Simulation summary

1. WRu₃Al₂ (space group No. 123): DFT (PBEsol) unit-cell edge length a 2.996 Å, unit-cell edge length c 9.134 Å, ρ 10.96 g/cm3, average nearest-neighbour interatomic distance 2.595 Å, average distance from Al to its 14 nearest neighbors 2.768 Å
2. Mg3BN3 (space group P4/mmm), at 5 GPa: DFT (PBEsol) atomic volume 10.3 Å^3/atom; vs expt.: Mg3BN3 (P63/mmc) at ambient pressure: volume 12.46 Å³/atom (diffraction)
3. In₂GaP₂As (space group No. 119), ε_biax = +3% in the (001) plane: DFT (PBEsol) strain energy 11.96 meV/atom, ⟨σ∥⟩ (tension positive) 2.563 GPa
4. AgIn₄Sb (space group No. 12): DFT (PBEsol) ΔEf 0.07 eV/atom
5. Cd₅HgSe₄Te₂ (space group No. 156), +3% strain applied along the [112̄0] axis: DFT (PBEsol) wavenumber of the lowest-lying optical phonon at the Brillouin zone centre (negative if imaginary) 17.16 1/cm
6. W₂PtIr (space group No. 38), lattice fixed to that of W₂PtAg: DFT (PBEsol) DOS near EF (about ±0.2 eV) 0.781 states/eV per atom
7. TaRhPt₂ (space group No. 123): PET-OMAD-S (machine-learned potential) atomic volume 14.9 Å^3/atom
8. Ba4SbI4Cl (space group Immm): r2SCAN meta-GGA (remark: doubtful: differences from other cells or methods may come from unequal k-meshes, smearings or other settings) direction-averaged optical dielectric constant 4.169